Computed values

Formula, Space group, System, Method, Remark, Result, experimental value
ordered Ga0.5Al0.5Sb, "I-42d, tetragonal", -, LDA, -, calculated Vickers hardness (empirical relation) 4.818 GPa; longitudinal acoustic velocity (polycrystalline average) 4.450 km/s; polycrystalline transverse sound velocity 2.514 km/s; Debye temperature from elastic constants 274.2 K, "Ga0.5Al0.5Sb (alloy, F-43m): Knoop hardness = 335 kgf/mm² (polycrystal)"
Cd3HgSb4As4, "R3m, rhombohedral", +1.5% (0001) biaxial strain, GGA-PBEsol, doubtful, strain energy per atom 2.998 meV atom⁻¹, -
HfCu3SeS3, "R3m, rhombohedral", -, PET-MAD-S 1.6 (machine-learned potential), -, formation energy per atom -0.70 eV atom⁻¹, -
AgCd2GaSe4, "I-4, tetragonal", -, PET-OMat-S (machine-learned potential), -, frequency of the lowest Γ-point optical mode (negative values denote imaginary frequencies) 37.90 1/cm, -
SnO2, "Pbca, orthorhombic", -, r²SCAN, -, V/N 12.6 Å^3/atom, SnO2 (P42/mnm): volume = 11.91 Å³/atom (diffraction)
ZnSnBi2, "I-42d, tetragonal", under uniaxial strain of +1.5% in the [001] direction, HISS, -, V/N 34.3 Å^3/atom, -
HfTiSi2S8, "I-4m2, tetragonal", under uniaxial strain of -0.75% in the [100] direction, r²SCAN, -, unit cell dimension c 7.348 Å; density 3.720 g cm⁻³; mean distance to the closest neighbouring atom 2.189 Å; shortest Ti–neighbor distance in the first coordination shell 2.552 Å; longest Ti–neighbour distance in the first coordination sphere 2.604 Å; average transverse strain 0.138 %, -
TiSnS3Te, P3m1, -, rVV10, -, V/N 23.9 Å^3/atom, -
Ru2HfSi, "P4/mmm, tetragonal", -, WC, -, calculated band-gap energy 0.00 eV, -
BaPbLu4O8, Amm2, +3% biaxial strain in the (001) plane, HSE, -, calculated direct band gap 4.159 eV, -
YPd2Ge2, "I4/mmm, tetragonal", under uniaxial strain of -0.5% in the [100] direction, HSE, without LO-TO splitting, highest Γ-point phonon frequency 263 1/cm, -
CaMgSe2, "P4/mmm, tetragonal", -, HSE, doubtful: it includes the strain energy of another functional's geometry, formation energy per atom -1.74 eV atom⁻¹, -
Sn4PbSe5, "I4/m, tetragonal", pressure: 8 GPa, MACE-MPA-0 (machine-learned potential), -, frequency of the lowest Γ-point optical mode (negative values denote imaginary frequencies) 33.74 1/cm, -
LiMgAlO3, "Imm2, orthorhombic", -, r²SCAN, -, "κl,avg (300 K) 24.32 W/m·K; average lattice thermal conductivity of the isotopically pure crystal at 300 K 24.85 W/m·K", -
CoNiFe, Imm2, -, GGA-PBEsol, -, bulk modulus B 220 GPa, "CoNiFe (alloy, Fm-3m): bulk modulus = 177 GPa (from single-crystal sound velocities)"
Hg2Zn3S3Se2, "R3m, rhombohedral", -, PET-OMat-S (machine-learned potential), -, bulk modulus B 54 GPa, -